Computed values

When tetragonal TaAgCu (P4/nmm, no. 129) is calculated with optB88-vdW, the formation enthalpy is 0.07 eV per atom.
When monoclinic Ca3MgGe6 (Pm, no. 6) is calculated with HISS, the atomic volume is 26.4 Å³/atom.
When RbNa2Cu3P2 (R-3m) is calculated with TASK, the calculated direct gap E_g,dir is 0.945 eV.
We ran r2SCAN+D3(BJ) on LiCdCl3 (Cmc21) and found that its density ρ is 3.268 g/cm3, its average nearest-neighbor distance is 2.406 Å, its lattice constant a is 3.984 Å, its lattice parameter b is 18.32 Å, its c-axis length is 6.286 Å and its average nearest-neighbor distance at the 4-coordinate Cd site is 2.596 Å.
We ran evGW0@PBEsol on epsilon-bismuth trioxide and found that its calculated direct gap E_g,dir is 3.212 eV and its median of the energy distribution of optical transitions is 6.979 eV. As measured, Bi2O3 (β, tetragonal, P-421c) has a band gap of 2.58 eV.
When monoclinic HfZr2TaSe8 (P2/m, no. 10) (+2.4% uniaxial strain along [100], other dimensions held) is calculated with rev-vdW-DF2, the electronic density of states near the Fermi level (within about 0.4 eV) is 0.328 states/eV per atom, the strain energy E_s is 4.867 meV/atom and the uniaxial tensile stress (negative in compression) is 2.699 GPa.
We ran SevenNet-l3i5+D3(BJ) (machine-learned potential) on rhombohedral BaPb2Ta2O8 (R3m, no. 160) and found that its atomic volume is 17.2 Å³/atom.
When HfMoNb (I4mm) is calculated with PBEsol (remark: without LO-TO splitting), the top zone-centre optical mode is 240 cm⁻¹.
When monoclinic NiCu6Al7 (P2/m, no. 10) is calculated with PBEsol (remark: doubtful), the electronic density of states near the Fermi level (within about 0.4 eV) is 0.237 states/eV per atom.
We ran rVV10 on monoclinic methyl cyanide (P2_1/c, no. 14) (at 3 GPa) and found that its calculated direct gap E_g,dir is 6.114 eV.
We ran PBEsol on orthorhombic Co2NiSiO4 (Fmm2, no. 42) (remark: doubtful: it relaxed to a cell whose proportions differ from the given one's by over 8%) and found that its electronic density of states near the Fermi level (within about 0.2 eV) is 0.337 states/eV per atom, its degree of spin polarisation around E_F is -99.28 % and its maximum local spin moment is 2.231 μB.
We ran PBEsol on cubic TiF3Cl (Pm-3m, no. 221) and found that its atomic volume is 12.3 Å³/atom.
When Nb3Fe2Cu (P4/mmm) is calculated with r2SCAN, the total magnetic moment per atom is 0.43 μB per atom.
When tetragonal CsKCa2As2 (P4mm, no. 99) is calculated with LDA+SOC, the elastic stiffness c13 is 18.23 GPa, the elastic stiffness c33 is 41.62 GPa, the elastic stiffness c44 is 3.42 GPa, the Poisson's ratio (Voigt–Reuss–Hill average) is 0.339, the longitudinal wave velocity of the polycrystalline aggregate is 3.328 km s⁻¹ and the S-wave velocity of the polycrystalline material is 1.641 km s⁻¹.
When rhombohedral In3Al2As2Sb3 (R3m, no. 160) (-2% biaxial strain in the (0001) plane) is calculated with r2SCANh, the calculated bandgap energy is 0.26 eV.
When chalcopyrite CdSiAs2 (I-42d) is calculated with SCAN, the atomic volume is 23.8 Å³/atom.
When cubic MnRuZnGa (F-43m, no. 216) (spins tetrahedral) is calculated with PBEsol, the electronic density of states near the Fermi level (within about 0.4 eV) is 0.760 states/eV per atom, the maximum local spin moment is 2.806 μB and the relative total energy (ferromagnetic start = 0) is 204.8 meV per Mn atom.
We ran HSE06 on monoclinic Ca2CrVO6 (C2/m, no. 12) and found that its total magnetic moment per atom is 0.30 μB per atom.
When monoclinic C3H6O (P2_1/c, no. 14) (at 3 GPa) is calculated with r2SCAN+D3(BJ), the atomic volume is 6.9 Å³/atom. In experiments on C3H6O (P21/c) at ambient pressure, the volume is 8.06 Å³/atom (293 K, diffraction).
We ran HSE06 on Hf3ZrBi2As2 (P3m1) and found that its formation enthalpy is -0.82 eV per atom.
We ran rSCAN on monoclinic ordered PbSe0.6Te0.4 (C2/m, no. 12) (at 1.5 GPa) and found that its calculated direct gap E_g,dir is 0.735 eV.
When tetragonal Hf4CO (I4_1md, no. 109) is calculated with HSE06 (remark: doubtful: it includes the strain energy of another functional's geometry), the formation enthalpy is -1.24 eV per atom.
We ran PBEsol on rhombohedral Hf5C4O (R-3m, no. 166) and found that its electronic density of states near the Fermi level (within about 0.2 eV) is 0.267 states/eV per atom, its G_VRH is 165.0 GPa, its aggregate Young's modulus Y (VRH) is 401.5 GPa, its elastic stiffness c11 is 470.5 GPa, its elastic stiffness c12 is 113.0 GPa and its elastic stiffness c13 is 132.6 GPa.
When monoclinic HgGeTe (C2/m, no. 12) is calculated with HSE06, the calculated bandgap energy is 0.00 eV.
We ran PET-OMAD-S (machine-learned potential) on monoclinic AuCuZn4 (C2/m, no. 12) (remark: without LO-TO splitting) and found that its top zone-centre optical mode is 200 cm⁻¹.
When orthorhombic MgCd2ZnTe4 (Pmm2, no. 25) is calculated with SCAN, the calculated bandgap energy is 1.46 eV.
We ran PET-OMat-S (machine-learned potential) on monoclinic WMoPAs3 (Cm, no. 8) and found that its formation enthalpy is -0.22 eV per atom.
When Pu2O2S (P-3m1) (+1.6% uniaxial strain along [0001]) is calculated with HSE06, the calculated bandgap energy is 0.76 eV.
When tetragonal PdRu8 (I4/mmm, no. 139) is calculated with r2SCAN, the density ρ is 12.34 g/cm3, the average nearest-neighbor distance is 2.624 Å, the lattice constant a is 8.059 Å, the c-axis length is 3.793 Å and the average nearest-neighbor distance at the 12-coordinate Pd site is 2.722 Å.
We ran PBEsol on tetragonal Nb7Sn (I4/mmm, no. 139) (+1.2% biaxial strain in the (110) plane) and found that its electronic density of states near the Fermi level (within about 0.2 eV) is 1.186 states/eV per atom, its strain energy E_s is 3.375 meV/atom and its direction-averaged in-plane stress σ_ip (positive for tension) is 2.364 GPa.
We ran HLE17 on Na2MoOCl5 (I4mm) and found that its total magnetic moment per atom is 0.11 μB per atom.
We ran N12 on rhombohedral NiGeO3 (R32, no. 155) (R32 order with 75% unlike pairs) and found that its total magnetic moment per atom is 0.40 μB per atom.